{"formula": "Hf3SSe7Zr", "sg": "Cm", "case": "2D slab, 1 monolayer", "xc": "PBE+D3(BJ)", "formation energy [eV atom⁻¹]": -1.28}
{"formula": "CdSe4Zn3", "sg": "P-43m", "xc": "DFT-LDA", "remark": "doubtful: it includes the strain energy of another functional's geometry", "formation energy [eV atom⁻¹]": -0.60}
{"formula": "AlAs12Ga4In7", "sg": "P1", "xc": "PET-OMat-S (machine-learned potential)", "formation energy [eV atom⁻¹]": -0.27}
{"formula": "zinc-blende CdS", "sg": "F-43m", "experimental value": "formation enthalpy = -148 kJ/mol, or -0.765 eV per atom (give or take 0.022, at 298 K, by oxide melt solution calorimetry)", "xc": "PET-OMat-S (machine-learned potential)", "formation energy [eV atom⁻¹]": -0.65}